Simulation summary

Experiment gives CaF2 (Fm-3m) a band gap of 12.1 eV. r2SCAN+D3(BJ)-ATM predicts that cotunnite-type calcium fluoride has a computed band gap of 8.73 eV.
As measured, unstrained AuSn (B8_1, P63/mmc) has a band gap of 0 eV (a metal, no gap). MS2 predicts that yuanjiangite (AuSn) (-0.5% uniaxial strain along [0001]) has a computed band gap of 0.00 eV.
HSE06 gives orthorhombic SrPdH4 in Immm a computed band gap of 2.34 eV.
B3LYP gives monoclinic ordered Hg0.5Zn0.5Te in Cm a computed band gap of 0.84 eV.
When unstrained CsMgCl3 (P63/mmc) is measured, the band gap is 8.5 eV. evGW0@r2SCAN gives CsMgCl3 in Pm-3m (on the lattice of CsCdCl3) a computed band gap of 7.03 eV.
HSE06 gives triclinic NaBaAgSnTe3S in P1 a computed band gap of 1.62 eV.
HSE06 gives cubic PtAg3 in Pm-3m (+2% uniaxial strain along [001]) a computed band gap of 0.00 eV.
PBEsol gives W3Ta8Mo in Immm a computed band gap of 0.00 eV.
r2SCAN+D3(BJ)-ATM gives hexagonal PdMg5 in P-62m a computed band gap of 0.00 eV.
mTASK gives rhombohedral Pb3ZnSTe3 in R3m a computed band gap of 0.64 eV.
HSE06+D3 predicts that rhombohedral SiCl3 in R-3 (at 6 GPa) has a computed band gap of 5.91 eV.
HSEsol predicts that alpha-NaFeO2-type SrHfN2 has a computed band gap of 1.08 eV.
HSE03 predicts that Cr3MnGa2 in P4mm has a computed band gap of 0.00 eV.
HSE06 gives Rb4STe in R-3m a computed band gap of 2.58 eV.
PBEsol predicts that orthorhombic Zr2MnCo6Sn3 in Immm has a computed band gap of 0.00 eV.
In the lab, unstrained BaO (Fm-3m) shows a band gap of 4.2 eV (single crystal). rSCAN gives B1 barium oxide (+4.5% shear strain between [001] and [110]) a computed band gap of 2.35 eV.
r2SCAN gives GaBNAs in Pmc21 (on the lattice of GaBNP) a computed band gap of 0.36 eV.
HSE06 predicts that LiSrZnF6 in P312 (+1.5% biaxial strain in the (0001) plane) has a computed band gap of 0.00 eV.
When unstrained BN (3-layer polytype, R3m) is measured, the optical gap is 5.95 eV (8 K, micro-photoluminescence). HSE06 gives rhombohedral boron nitride (-3% uniaxial strain along [11-20]) a computed band gap of 5.29 eV.
HSE06 gives monoclinic BaCaCu2AsP in C2/m (remark: doubtful) a computed band gap of 0.24 eV.
r2SCAN predicts that orthorhombic Al3PAs2 in Pmm2 (on the lattice of Ga3PAs2) has a computed band gap of 1.58 eV.
In experiments on PtS (tetragonal, B17, P42/mmc), the band gap is 0.64 eV (polycrystal, thermal gap, p-type). LDA predicts that PtS in P42/m has a computed band gap of 0.16 eV.
HSE06 gives tetragonal Zn3AlO4 in I-42m a computed band gap of 0.00 eV.
In the lab, CrSi2 (P6222) at ambient pressure shows a band gap of 0.36 eV (single crystal, indirect, optical). GW (G0W0 from r2SCAN) gives C40 CrSi2 in P6222 (at 5 GPa) a computed band gap of 0.54 eV.